Calculated properties

Experiment gives WS2 (R3m) an electron affinity of 3.62 eV (film, 1 layer, inverse photoemission with UPS).
Task: estimate the rev-vdW-DF2 result for a sheet of tungstenite (WS₂) (P6₃/mmc, #194) (2 monolayers).
Answer: E_vac − E_CBM 4.14 eV

Q: What does optB88-vdW give for the (010) face of TiTaAl₄ (Amm2, #38) (thickness t = 7.9 Å)?
A: The density of states N(E) averaged over approximately E_F ± 0.2 eV is 0.523 states/eV per atom.

Task: estimate the PBEsol result for the (110) surface of Fe2Co2PtNi (P4/mmm) (6.1 Å film).
Answer: vacuum work function 4.89 eV

Task: estimate the HSE06@PBE result for a sheet of ZrPCl (P3m1) (2 layers).
Answer: calculated E_g 2.12 eV

Q: What does SevenNet-0 (machine-learned potential) give for W₃Ge₂Si₄ (Fmm2, #42) (remark: without LO-TO splitting)?
A: The highest-frequency Γ mode without LO–TO splitting is 311 cm^-1.

Q: What does PBEsol give for a neutral Al vacancy in Al2Au (I4/mcm) (24-atom cell, Au-rich)?
A: The E_f is 0.81 eV.

Q: What does PBE give for the (010) surface of TaWMo (Cmmm) (6.8 Å film)?
A: The density of states N(E) averaged over approximately E_F ± 0.2 eV is 1.097 states/eV per atom.

Task: estimate the PBE result for the (010) face of lautite (CuAsS) (Pnma, #62) (thickness t = 7.7 Å).
Answer: specific surface energy 0.37 J/m²

Q: What does SevenNet-l3i5 (machine-learned potential) give for AlSc₂InN₄ (I4/mmm, #139)?
A: The mean atomic volume is 11.2 Å³/atom.

Task: estimate the LDA result for a sheet of BiSbSe3 (R3m) (1 layer).
Answer: ionization potential 5.66 eV

Task: estimate the PBE result for In₃Ga₃As₄PSb (Pm, #6).
Answer: density 5.130 g/cm3, average nearest-neighbor distance 2.542 Å, lattice parameter a 7.382 Å, b lattice parameter 4.240 Å, c-axis lattice parameter 10.40 Å and angle between the a and c axes of the conventional cell 90.33 °

Q: What does r2SCAN+D3(BJ) give for a neutral V(Br) center in NaCl-type LiBr (Br-rich limit, 54-atom supercell) (remark: doubtful: it includes the strain energy of another functional's geometry)?
A: The E_f is 4.88 eV.

Q: What does PET-OMat-S+D3(BJ) (machine-learned potential) give for In4Sb2AsP (P-42m)?
A: The ΔH_f is -0.07 eV/atom.

Q: What does PET-OMat-S+D3(BJ) (machine-learned potential) give for In₃Ga₂As₃Sb₂ (R3m, #160)?
A: The mean atomic volume is 28.7 Å³/atom.

Q: What does PBEsol give for the (0001) face of Sn (P6₃/mmc, #194) (7.5 Å layer with hydrogen surface passivation)?
A: The E_vac − E_CBM is 4.37 eV.

Task: estimate the PBEsol result for YScTaNbO₈ (P2, #3).
Answer: static dielectric constant 29.2

Q: What does WC give for the (101̄0) face of hexagonal Na₃Sb (thickness t = 4.6 Å) (remark: doubtful: it includes the strain energy of another functional's geometry)?
A: The specific surface energy is 0.46 J/m².

Task: estimate the PBE result for Rh₂CdGe₃ (Fmm2, #42).
Answer: ΔH_f -0.23 eV/atom

When LiHg3 (P63/mmc) is measured, a = 6.25, c = 4.8 Å.
Task: estimate the LDA result for LiHg₃ (P6₃/mmc, #194).
Answer: lattice parameter a 6.151 Å and c-axis lattice parameter 4.717 Å

Q: What does PBE+D3 give for a (111) film of Mg₃Cd (thickness ≈ 8 Å, Hg substituted for the outermost Cd)?
A: The calculated E_g is 0.00 eV.

Experimentally, bulk WMoSe4 (alloy, P63/mmc) has a smallest direct gap of 1.56 eV (optical absorption at room temperature).
Q: What does PBE+D3(BJ) give for a sheet of WMoSe₄ (C2/m, #12) (2 monolayers)?
A: The calculated E_g (direct) is 1.311 eV.

Q: What does SevenNet-l3i5 (machine-learned potential) give for Fe₃CoIr₃In (Pmmm, #47)?
A: The ΔH_f is -0.02 eV/atom.

Q: What does r2SCAN give for a sheet of CdCl₂ (R3̄m, #166) (layer number N = 1)?
A: The E_vac − E_CBM is 3.80 eV.

Task: estimate the optB88-vdW result for an Al(Ti) center in 1T-TiS₂ (site fraction 1/9).
Answer: density of states N(E) averaged over approximately E_F ± 0.4 eV 0.184 states/eV per atom